Calculations on CuAg3Cl2Br2 (space group R-3m) with LDA yield a V/N of 19.2 A^3/atom.

With r²SCAN, we obtain for Al4CuPt (space group Cmmm) (at 12 GPa) a V/N of 15.4 A^3/atom.

With rigid-ion Morse (force field), we obtain for SnZrBa2O6 (space group Fm-3m) a V/N of 14.4 A^3/atom.

With SCAN, we obtain for TlCuSe2 (space group I-42d) (-2.25% biaxial strain in the (110) plane) a V/N of 24.7 A^3/atom. Experiment gives unstrained TlCuSe2 (I-42d) a volume of 24.81 Å³/atom (diffraction).

Calculations on InAl5N6 (space group Cm) with r²SCAN yield a V/N of 11.2 A^3/atom.

Calculations on zinc blende beryllium monosulfide (-0.75% uniaxial strain along [001]) with PBEsol yield a V/N of 14.1 A^3/atom.

Calculations on B1 indium mononitride with PBE yield a V/N of 13.4 A^3/atom. In the lab, InN (P63mc) shows a volume of 15.39 Å³/atom (diffraction).

Calculations on Mg2AsI (space group R3m) (+3% biaxial strain in the (0001) plane) with LDA yield a V/N of 31.7 A^3/atom.

Calculations on rock-salt CsF (space group Fm-3m) (at 4 GPa) with AM05 yield a V/N of 24.2 A^3/atom. Experimentally, CsF (Fm-3m) at ambient pressure has a volume of 27.11 Å³/atom (diffraction).

Calculations on NiCoGeSi (space group P2_1) (+2% biaxial strain in the (001) plane) with PET-MAD-S 1.6 (machine-learned potential) yield a V/N of 11.7 A^3/atom.

Calculations on CaLiHGeO4 (space group P2_1) with PBEsol yield a V/N of 11.3 A^3/atom.

Calculations on Ga2InEu (space group I4_1/amd) with PBE+U yield a V/N of 25.0 A^3/atom.

Calculations on Li2AuGa (space group F-43m) with PET-MAD-S 1.6 (machine-learned potential) yield a V/N of 14.7 A^3/atom. Experimentally, it has a volume of 14.81 Å³/atom (diffraction).

Calculations on Pt2GeSi (space group Pmc2_1) with PET-MAD-S 1.6 (machine-learned potential) yield a V/N of 15.8 A^3/atom.

With PET-MAD-S 1.6 (machine-learned potential), we obtain for MgO (space group Fm-3m) (+1.5% uniaxial strain along [111]) a V/N of 9.4 A^3/atom. In experiments on unstrained MgO (Fm-3m), the volume is 9.33 Å³/atom (298 K, diffraction).

With MEAM (force field), we obtain for CuPt3 (space group Pmmm) (-1.2% uniaxial strain along [001]) a V/N of 14.4 A^3/atom.

With PBE, we obtain for TaSiC2 (space group P-4m2) a V/N of 12.5 A^3/atom.

With rev-vdW-DF2, we obtain for HfMnO2Br2 (space group Pmm2) (+2.4% uniaxial strain along [010]) a V/N of 20.5 A^3/atom.

With LDA, we obtain for rock salt indium(II) selenide a V/N of 24.5 A^3/atom.

With MACE-MPA-0+D3(BJ) (machine-learned potential), we obtain for TiCO4 (space group P6_3mc) a V/N of 16.3 A^3/atom.

With PBE+D3, we obtain for cubic potassium zinc trifluoride a V/N of 14.1 A^3/atom. As measured, it has a volume of 13.29 Å³/atom (diffraction).

With SevenNet-0 (machine-learned potential), we obtain for CuCd2ZnO4 (space group Pm) a V/N of 14.3 A^3/atom.

Calculations on HgPbSeTe (space group R3m) with LDA yield a V/N of 35.7 A^3/atom.

Calculations on NiCoB (space group Ima2) (+1.6% biaxial strain in the (001) plane) with PET-OMat-S (machine-learned potential) yield a V/N of 8.8 A^3/atom.

Calculations on RbCsClI (space group R3m) with PET-OMAD-S (machine-learned potential) yield a V/N of 44.3 A^3/atom.

With GFN1-xTB (tight binding), we obtain for Al5Ga2As7 (space group C2) (+3% biaxial strain in the (100) plane) a V/N of 22.9 A^3/atom.

Calculations on Co2RuSi6 (space group P-3m1) (-1.5% uniaxial strain along [0001]) with MACE-MPA-0 (machine-learned potential) yield a V/N of 13.6 A^3/atom.

Calculations on Pt2RuTiSi8 (space group Cmmm) (at 12 GPa) with CHGNet 0.3.0 (machine-learned potential) yield a V/N of 14.5 A^3/atom.

With vdW-DF, we obtain for CuAu-type PtNi a V/N of 14.0 A^3/atom.

Calculations on CsMnI3 (space group P63/mmc) (-1.2% biaxial strain in the (0001) plane) with CHGNet 0.3.0 (machine-learned potential) yield a V/N of 41.6 A^3/atom. Experiment gives unstrained CsMnI3 (P63/mmc) a volume of 40.42 Å³/atom (diffraction).

Calculations on NiZnInSb (space group P3m1) with SevenNet-0 (machine-learned potential) yield a V/N of 19.6 A^3/atom.

Calculations on hcp Ru (space group P63/mmc) (+2.25% biaxial strain in the (10-10) plane) with rSCAN yield a V/N of 13.9 A^3/atom. Measurements on unstrained Ru (P63/mmc) find a volume of 13.57 Å³/atom (diffraction).